compound, symmetry, case, experiment, method, remark, top zone-centre optical mode [cm-1]
trigonal elemental selenium, -, under 4 GPa, "Se (trigonal, P3121) at ambient pressure: highest zone-centre phonon 29.5 meV (A1 mode, Raman)", PBE+D3, without LO-TO splitting, 204
Ti₄VN₅, "R3̄m, No. 166", -, -, GFN1-xTB (tight binding), without LO-TO splitting, 465
LuScIn2N4, Cm, -, -, PBE, without LO-TO splitting, 559
Hf₃VAlSi₃, "Pm, No. 6", -, -, PET-OMAD-S (machine-learned potential), without LO-TO splitting, 441
beta-RuTa, -, -, -, PBEsol, without LO-TO splitting, 144
CuNbO3, R-3, -, -, SevenNet-0 (machine-learned potential), without LO-TO splitting, 689
Pt3Bi2, P-3m1, -, -, PET-OMAD-S (machine-learned potential), without LO-TO splitting, 154
ordered Ge₀.₂₅Si₀.₇₅, "P4̄m2, No. 115", "(001) biaxial strain, ε = -1.5%", "Ge0.25Si0.75 (diamond-type random alloy, Fd-3m): highest zone-centre phonon 502 cm⁻¹ (film, 300 K, Raman scattering)", Tersoff (force field), without LO-TO splitting, 529
4H-SiC, P63mc, -, "SiC (3-layer polytype, F-43m): highest zone-centre phonon 795 cm⁻¹ (Raman)", PBEsol, without LO-TO splitting, 906
In₃Bi, "Fm3̄m, No. 225", fixed Li₃Bi cell, -, PBEsol, without LO-TO splitting, 180
coesite (SiO2), C2/c, -3% biaxial strain in the (001) plane, "unstrained SiO2 (rutile (stishovite), P42/mnm): highest zone-centre phonon 967 cm⁻¹ (Raman scattering)", MACE-MPA-0 (machine-learned potential), without LO-TO splitting, 1254
NaBaIn₃P₄, "P4̄3m, No. 215", -, -, PBE, without LO-TO splitting, 347
rutile GeO2, P42/mnm, +0.75% biaxial strain in the (110) plane, "unstrained GeO2 (rutile, P42/mnm): highest zone-centre phonon 870 cm⁻¹ (single crystal, nonpolarized backscattering Raman)", rigid-ion Morse (force field), without LO-TO splitting, 962
ordered Hg₀.₅Zn₀.₅Te, "P3m1, No. 156", -, -, PBE, without LO-TO splitting, 161
RbLuSe₂, "R3̄m, No. 166", shear strain of +6.75% between the [112̄0] and [11̄00] directions, -, SevenNet-0 (machine-learned potential), without LO-TO splitting, 160
thorium(IV) oxide (ThO₂), "Fm3̄m, No. 225", shear strain of +5.4% between the [001] and [110] directions, "ThO2 (Fm-3m): highest zone-centre phonon 466 cm⁻¹ (by Raman spectroscopy, on a single crystal)", r²SCAN, without LO-TO splitting, 456